Calculated properties

| Compound | Symmetry | Case | lab value | Method | Remark | Result |
|---|---|---|---|---|---|---|
| Nb2MoS2Se4 | P3m1 | - | - | r2SCAN+rVV10 | - | density of states within about 0.2 eV of the Fermi energy 0.574 states/eV per atom |
| Ta2PdS6 | C2/m | -0.75% biaxial strain in the (001) plane | - | rev-vdW-DF2 | - | density of states within about 0.2 eV of the Fermi energy 0.142 states/eV per atom |
| TiPt5P | P4/mmm | +3% biaxial strain in the (001) plane | - | OFR2 | - | density of states within about 0.2 eV of the Fermi energy 0.666 states/eV per atom; energy relative to the unstrained structure 24.20 meV per atom; half-trace of the in-plane stress tensor (compression negative) 8.088 GPa |
| Ni3Au2Ga | Cmmm | - | - | PBEsol | - | density of states within about 0.2 eV of the Fermi energy 0.545 states/eV per atom |
| Ge3Sn4 | P-3m1 | - | - | BEEF-vdW | - | density of states within about 0.2 eV of the Fermi energy 0.509 states/eV per atom |
| W5Ge | Cmmm | - | - | r2SCAN | - | density of states within about 0.2 eV of the Fermi energy 0.677 states/eV per atom |
| fluorite-type PtAl2 | Fm-3m | - | - | r2SCAN | - | density of states within about 0.2 eV of the Fermi energy 0.379 states/eV per atom; average vF 10.32 10⁵ m/s; VRH shear modulus G 44.64 GPa; E_VRH 121.3 GPa; elastic stiffness coefficient c11 192.8 GPa; elastic stiffness coefficient c12 118.3 GPa |
| Co3Ni2Cu | P4mm | - | - | r2SCAN | - | density of states within about 0.2 eV of the Fermi energy 0.756 states/eV per atom; spin polarisation of the electronic states near the Fermi level -66.50 %; largest local magnetic moment (spin contribution) 1.989 μB |
| hexagonal Sb2Te | P-3m1 | -3% uniaxial strain along [11-20] | - | rVV10 | - | density of states within about 0.2 eV of the Fermi energy 0.081 states/eV per atom; energy relative to the unstrained structure 4.708 meV per atom; uniaxial stress (tension positive) -1.402 GPa |
| La2InO2 | I4/mmm | - | - | HSEsol+SOC | - | density of states within about 0.2 eV of the Fermi energy 0.560 states/eV per atom |
| MgMnCuPt | F-43m | - | - | LDA | not the ground state | density of states within about 0.2 eV of the Fermi energy 0.538 states/eV per atom; average vF 5.543 10⁵ m/s; spin polarisation of the electronic states near the Fermi level -30.13 %; largest local magnetic moment (spin contribution) 3.327 μB |
| Sn4Pb | P-3m1 | on the lattice of In4Pb | - | HSE06 | - | density of states within about 0.2 eV of the Fermi energy 0.476 states/eV per atom |
| chi-WCo3 | - | spins ferromagnetic | - | r2SCAN | - | density of states within about 0.2 eV of the Fermi energy 0.622 states/eV per atom; spin polarisation of the electronic states near the Fermi level 13.30 %; largest local magnetic moment (spin contribution) 0.572 μB |
| Ni6ZnIn | P-6m2 | no spin | - | optPBE-vdW | - | density of states within about 0.2 eV of the Fermi energy 1.619 states/eV per atom |
| ZrIrSi | P-62m | - | - | LDA | - | density of states within about 0.2 eV of the Fermi energy 0.511 states/eV per atom |
| L10 CoPt | P4/mmm | - | ordered moment = 1.7 μB (for Co, on a powder) | HSE06 | doubtful: it relaxed to a cell whose proportions differ from the given one's by over 8% | density of states within about 0.2 eV of the Fermi energy 0.332 states/eV per atom; spin polarisation of the electronic states near the Fermi level -33.11 %; largest local magnetic moment (spin contribution) 2.453 μB |
| hexagonal dipalladium silicide | - | -2% biaxial strain in the (10-10) plane | - | HSE06 | - | density of states within about 0.2 eV of the Fermi energy 0.161 states/eV per atom; energy relative to the unstrained structure 7.022 meV per atom; half-trace of the in-plane stress tensor (compression negative) -4.288 GPa |
| Y4Ag3Zn | P4/mmm | -2% biaxial strain in the (001) plane | - | LDA | - | density of states within about 0.2 eV of the Fermi energy 0.741 states/eV per atom |
| TaSSe | - | 2D sheet, +1% uniaxial strain along a shortest lattice vector | - | PBEsol | - | density of states within about 0.2 eV of the Fermi energy 0.807 states/eV per atom; energy relative to the unstrained structure 0.818 meV per atom; uniaxial stress (tension positive) 0.952 N/m |
| Nb2W3Pt | Cmmm | - | - | LAK | - | density of states within about 0.2 eV of the Fermi energy 0.935 states/eV per atom |
| HfW2N | P4/nmm | - | - | PBEsol | - | density of states within about 0.2 eV of the Fermi energy 0.503 states/eV per atom; VRH shear modulus G 147.3 GPa; E_VRH 378.6 GPa; elastic stiffness coefficient c11 479.9 GPa; elastic stiffness coefficient c12 193.7 GPa; elastic stiffness coefficient c13 194.5 GPa |
| Zr6CrAs2 | P-62m | at 10 GPa | - | MS-PBEl | - | density of states within about 0.2 eV of the Fermi energy 0.733 states/eV per atom |
| Pd7Cd | Fm-3m | -1.2% biaxial strain in the (110) plane | - | HISS | - | density of states within about 0.2 eV of the Fermi energy 0.972 states/eV per atom; energy relative to the unstrained structure 2.940 meV per atom; half-trace of the in-plane stress tensor (compression negative) -2.610 GPa |
| Pt3Fe2Co | Pmm2 | - | - | PBEsol | - | density of states within about 0.2 eV of the Fermi energy 0.911 states/eV per atom; spin polarisation of the electronic states near the Fermi level -53.81 %; largest local magnetic moment (spin contribution) 2.743 μB |
| IrCo2NiGa4 | R-3m | - | - | HSE12s | - | density of states within about 0.2 eV of the Fermi energy 0.276 states/eV per atom; spin polarisation of the electronic states near the Fermi level 7.23 %; largest local magnetic moment (spin contribution) 1.838 μB |
| platinum monocarbide | R-3m | - | - | rev-vdW-DF2 | - | density of states within about 0.2 eV of the Fermi energy 0.405 states/eV per atom; average vF 6.948 10⁵ m/s |
| SmNiRuGe2 | I-4m2 | at 4.5 GPa | - | PBEsol+U | - | density of states within about 0.2 eV of the Fermi energy 0.561 states/eV per atom; spin polarisation of the electronic states near the Fermi level 27.47 %; largest local magnetic moment (spin contribution) 5.634 μB |
| Ag3Pd2Sn | C2 | at 2.5 GPa | - | PBEsol | - | density of states within about 0.2 eV of the Fermi energy 0.340 states/eV per atom |
| Ni3Pt4Cu | P4/mmm | - | - | r2SCAN | - | density of states within about 0.2 eV of the Fermi energy 0.865 states/eV per atom; spin polarisation of the electronic states near the Fermi level -58.19 %; VRH shear modulus G 91.38 GPa; E_VRH 241.8 GPa; elastic stiffness coefficient c11 365.5 GPa; elastic stiffness coefficient c12 146.2 GPa |
| Mg4Au3Al | R-3m | - | - | r2SCAN | - | density of states within about 0.2 eV of the Fermi energy 0.255 states/eV per atom |
| YMnNi4 | F-43m | - | - | r2SCAN+rVV10 | - | density of states within about 0.2 eV of the Fermi energy 0.706 states/eV per atom; spin polarisation of the electronic states near the Fermi level -66.10 %; largest local magnetic moment (spin contribution) 4.081 μB |
| CaTlO3 | Pm-3m | - | - | r2SCAN | - | density of states within about 0.2 eV of the Fermi energy 0.182 states/eV per atom; VRH shear modulus G 45.52 GPa; E_VRH 121.4 GPa; elastic stiffness coefficient c11 230.9 GPa; elastic stiffness coefficient c12 67.51 GPa; elastic stiffness coefficient c44 30.11 GPa |